Simulation summary

According to r2SCAN+rVV10, Cd$_{8}$Zn$_{3}$IrTe$_{12}$ in P1 has a formation energy of -0.4 eV/atom. At the r2SCAN level, CaNbN2 in I41/amd shows a formation energy of -1.2 eV/atom. At the r2SCAN+rVV10 level, CuHg$_{2}$InS$_{4}$ in Pmn2$_{1}$ shows a formation energy of -0.4 eV/atom. According to r2SCAN+rVV10, Y$_{2}$AlTe in Cmcm has a formation energy of -1.1 eV/atom. According to r2SCAN, Nb$_{3}$GaSi in Pmc2$_{1}$ has a formation energy of -0.6 eV/atom. According to HSEsol, Ba4Sn11OsO16 in P1 has a formation energy of -1.6 eV/atom. At the r2SCAN level, CaPtAl$_{3}$ in I4mm shows a formation energy of -0.7 eV/atom. At the PBEsol level, Ruddlesden-Popper Ba2ZrO4 in I4/mmm shows a formation energy of -3.2 eV/atom. Measurements on TiO(SO4) (phase not stated) find a formation enthalpy of -1637 kJ/mol (298 K). At the r2SCAN level, TiO(SO4) in Pna21 shows a formation energy of -2.2 eV/atom. According to r2SCAN, AgSn$_{12}$Si$_{16}$P$_{3}$ in P1 has a formation energy of 0.1 eV/atom. According to HSE06+D3, NaInO2 in R-3m has a formation energy of -1.8 eV/atom. At the r2SCAN level, Ca$_{2}$AgSi$_{2}$ in C2/m shows a formation energy of -0.5 eV/atom. According to r2SCAN+rVV10, CsTbMgTe3 in Cmcm has a formation energy of -1.5 eV/atom. According to r2SCAN, Bi$_{16}$Ti$_{15}$VO$_{56}$ in P$\bar{1}$ has a formation energy of -2.4 eV/atom. At the r2SCAN level, K3PS4 in Pnma shows a formation energy of -1.2 eV/atom. According to r2SCAN+rVV10, CsSnTeSe$_{2}$ in P$\bar{1}$ has a formation energy of -0.7 eV/atom. According to r2SCAN, YNi$_{4}$As$_{2}$ in P4$_{2}$/mnm has a formation energy of -0.6 eV/atom. At the HSE06 level, BaSrCaWO$_{6}$ in I$\bar{4}$ shows a formation energy of -2.8 eV/atom. At the r2SCAN level, Sr$_{7}$PbBi$_{2}$O$_{2}$ in I4/mmm (no spin) shows a formation energy of -1.7 eV/atom. At the r2SCAN+rVV10 level, In2Se2S in I41md shows a formation energy of -0.6 eV/atom. According to r2SCAN, Nb3AsTe3 in P63/m has a formation energy of -0.6 eV/atom. According to r2SCAN, Sm2BiO2 in I4/mmm has a formation energy of -2.9 eV/atom. Experiment gives RuSb2 (Pnnm) a formation enthalpy of -50.4 kJ/mol (give or take 0.016, by direct synthesis calorimetry). According to r2SCANh, marcasite-type ruthenium diantimonide in Pnnm has a formation energy of -0.4 eV/atom. Experiment gives GaTe (C2/m) a formation enthalpy of -78.8 kJ/mol (298 K, calorimetry). At the r2SCAN+rVV10 level, rocksalt gallium telluride in Fm$\bar{3}$m shows a formation energy of -0.2 eV/atom. According to r2SCAN+rVV10, SmInS$_{3}$ in Pnma has a formation energy of -1.6 eV/atom. At the r2SCAN+rVV10 level, CaNi$_{3}$RhC in P6/mmm shows a formation energy of -0.1 eV/atom. According to r2SCAN+rVV10, CrIn$_{31}$Sn$_{16}$Se$_{16}$ in P2 has a formation energy of -0.3 eV/atom. According to r2SCAN, Ca2MgP2 in Cmc21 has a formation energy of -1.2 eV/atom. According to r2SCAN, AcAg in Pm$\bar{3}$m has a formation energy of -0.3 eV/atom. According to r2SCAN, Ti$_{2}$ZnN in Cmcm has a formation energy of -1.2 eV/atom. According to r2SCAN, La3CO2 in Immm has a formation energy of -2.2 eV/atom. As measured, FeSe (P4/nmm) has a formation enthalpy of -75.3 kJ/mol, or -0.39 eV/atom (298 K). At the r2SCAN+rVV10 level, iron selenide in I4/mmm shows a formation energy of -0.3 eV/atom.